Simulation summary

We ran PET-OMat-S+D3(BJ) (machine-learned potential) on MgZnO2 (R3m) (-3% uniaxial strain along [11-20]) and found that its average volume per atom is 11.9 Å³/atom. We ran DFT-r2SCAN on Zn2SnSiO6 (R3) and found that its average volume per atom is 9.8 Å³/atom. When AlIn3NP3 (Cm) is calculated with PET-OMat-S (machine-learned potential), the average volume per atom is 21.8 Å³/atom. When chalcopyrite CuInSe2 (I-42d) is calculated with SG4, the average volume per atom is 24.1 Å³/atom. Experiment gives it a volume of 24.30 Å³/atom (293 K, diffraction). We ran DFT-r2SCAN on VGa (Cmcm) and found that its average volume per atom is 13.9 Å³/atom. We ran HISS on Co2Al2Si (P-3m1) (-1% uniaxial strain along [0001]) and found that its average volume per atom is 12.2 Å³/atom. When Li2ScMnSe4 (P2/m) is calculated with DFT-HSE06, the average volume per atom is 19.8 Å³/atom. We ran DFT-PBEsol on Na2ZrO3 (C2/c) and found that its average volume per atom is 14.9 Å³/atom. We ran rVV10 on Pb2CdI6 (P-31m) (-0.75% biaxial strain in the (0001) plane) and found that its average volume per atom is 40.7 Å³/atom. When HfV3N2 (Amm2) is calculated with DFT-PBEsol, the average volume per atom is 11.5 Å³/atom. We ran DFT-PBEsol on ordered Ba0.5Ca0.5Te (P4/mmm) and found that its average volume per atom is 37.1 Å³/atom. When Zr2Al (I4/mcm) is calculated with HISS+SOC, the average volume per atom is 21.1 Å³/atom. We ran DFT-r2SCAN on ScZrP2 (R-3m) and found that its average volume per atom is 18.6 Å³/atom. We ran DFT-r2SCAN on SbAsP6 (R3) and found that its average volume per atom is 22.1 Å³/atom. When NbMo2 (P4/mmm) is calculated with DFT (LDA), the average volume per atom is 15.6 Å³/atom. We ran DFT-HSE06 on BaSrMg4Cu4 (Cmmm) and found that its average volume per atom is 23.7 Å³/atom.